At the GW (G0W0@PBE) level, CS14 in R-3m, No. 166 (at 8 gigapascals) shows a computed lowest direct bandgap of 3.298 eV.
According to DFT-PBEsol, PuCoC2 in Amm2, No. 38 ((001) biaxial strain, ε = +2.25%) (remark: without LO-TO splitting) has a highest Γ-point phonon frequency of 1196 1/cm.
According to MN15-L, Au2InAsSe4 in I-4 has a computed lowest direct bandgap of 0.940 eV.
According to DFT-r2SCAN, Pb2HfNbO6 in P4/mmm, No. 123 has a D_calc of 9.487 g/cm^3, an average nearest-neighbor distance of 2.205 Å, a lattice parameter a of 4.086 Å, a cell parameter along the c axis of 8.197 Å and a mean bond length between the Nb site and its 6 nearest neighbours of 2.036 Å.
At the ωB97X level, NaBiPb2O6 in C2/m shows a computed lowest direct bandgap of 6.147 eV.
At the DFT-PBEsol level, Ti5Ir in P4/mmm shows a V/N of 15.9 A^3/atom.
According to DFT-PBEsol, ordered Cd0.75Mg0.25S0.5Te0.5 in Pmm2, No. 25 has a formation energy of -0.62 eV per atom.
According to r²SCANh, C4H12P10S8 in P-1 (at 2 GPa) has a computed lowest direct bandgap of 1.277 eV.
At the DFT-HSE06 level, Au2SbSe in R-3m, No. 166 shows a density of states N(E) averaged over approximately EF ± 0.2 eV of 0.354 states/eV per atom and a mean carrier speed at the Fermi energy of 8.786 10⁵ m/s.
At the HISS level, MAX-phase Zr2InN ([0001] axis strained uniaxially by +1%) shows a V/N of 17.3 A^3/atom.
At the GFN1-xTB (tight binding) level, Ti3Nb2V2N7 in R3m, No. 160 (at 10 gigapascals) shows a V/N of 8.0 A^3/atom.
According to PBEsol+DMFT, Mn2CoSn in F-43m, No. 216 (at 15 gigapascals) has a highest long-lived on-site d-electron moment in the paramagnetic (PM) phase of 3.271 μ_B and a maximum equal-time d-shell moment of 3.482 μ_B.
According to DFT-r2SCAN, Cu2SiSe3 in Cc, No. 9 ((010) biaxial strain, ε = -0.8%) has a harmonic mean of the directional hole effective masses of 0.293 mₑ, a ΔE vs. the undeformed cell of 1.180 meV/atom and a mean in-plane stress (negative in compression) of -1.062 GPa.
According to rVV10, C6H4BCl3N2Se in C2/m, No. 12 has a formation energy of -0.27 eV per atom.
At the PET-OMat-S (machine-learned potential) level, Sc2N3 in P-3m1, No. 164 (using the U2N3 cell parameters) shows a lowest optical-branch frequency at the BZ center (negative for an imaginary mode) of 106.3 1/cm.
According to DFT-r2SCAN, SiMnSe4 in C2/m, No. 12 has a density of states N(E) averaged over approximately EF ± 0.2 eV of 0.125 states/eV per atom, a spin polarisation of the electronic states near the Fermi level of 22.62 % and a maximum local spin moment of 3.255 μ_B.
At the PET-OMAD-S (machine-learned potential) level, Nb2Ga in I4/mmm, No. 139 shows a C44 of 52.22 GPa, a ν (Hill average) of 0.342, a polycrystalline longitudinal sound velocity of 5.132 km/s, a polycrystalline transverse sound velocity of 2.513 km/s and a ΘD (elastic) of 327.9 K.
According to DFT-HSE06, CoNiZrSi2 in F222 (on the lattice of CoPdZrSi2) has a magnetization M of 0.33 Bohr magnetons per atom.
According to PET-OMat-S (machine-learned potential), KAlHf2O6 in Amm2, No. 38 has a V/N of 14.2 A^3/atom.
According to SevenNet-l3i5+D3(BJ) (machine-learned potential), rhombohedral lanthanum gallate (at 1.5 gigapascals) has a V/N of 11.8 A^3/atom. Experiment gives LaGaO3 (R-3c) at ambient pressure a volume of 11.91 Å³/atom (diffraction).
According to DFT-r2SCAN, Sn2Pb3Se2Te3 in Imm2 has a formation energy of -0.46 eV per atom.
According to TM, TaB in Cmcm has a density of states N(E) averaged over approximately EF ± 0.2 eV of 0.211 states/eV per atom and a mean carrier speed at the Fermi energy of 6.567 10⁵ m/s.
According to SCAN, ZrFeRhTl in F-43m, No. 216 has a density of states N(E) averaged over approximately EF ± 0.2 eV of 0.314 states/eV per atom and a mean carrier speed at the Fermi energy of 2.021 10⁵ m/s.
According to DFT-r2SCAN, CrGa2 in P6/mmm, No. 191 (remark: without LO-TO splitting) has a highest Γ-point phonon frequency of 236 1/cm.